According to MEAM (force field), cubic AlPt$_{3}$ (+1.6% biaxial strain in the (001) plane) has a cell volume per atom of 14.6 Å³ per atom. Measurements on PdLi2 (P6/mmm) find a volume of 14.09 Å³/atom (diffraction). According to rev-vdW-DF2, rhombohedral PdLi$_{2}$ in R3m has a cell volume per atom of 15.6 Å³ per atom. At the r²SCAN level, tetragonal AlRu$_{2}$Ti in P4/mmm shows a cell volume per atom of 13.9 Å³ per atom. In the lab, Cu2O (Pn-3m) shows a volume of 12.97 Å³/atom (diffraction). According to rSCAN, cubic Cu$_{2}$O in Pn$\bar{3}$m has a cell volume per atom of 12.9 Å³ per atom. In experiments on Ti (P63/mmc), the volume is 17.66 Å³/atom (diffraction). At the GGA-PBEsol level, face-centered cubic Ti shows a cell volume per atom of 16.7 Å³ per atom. At the SevenNet-l3i5 (machine-learned potential) level, trigonal Zn$_{6}$S$_{5}$Se in P3m1 (-3% biaxial strain in the (0001) plane) shows a cell volume per atom of 20.0 Å³ per atom. At the GGA-PBEsol level, IrCu in P-6m2 shows a cell volume per atom of 13.0 Å³ per atom. According to optB88-vdW, HfSnS2Se2 in Cm (+2.4% biaxial strain in the (001) plane) has a cell volume per atom of 26.6 Å³ per atom.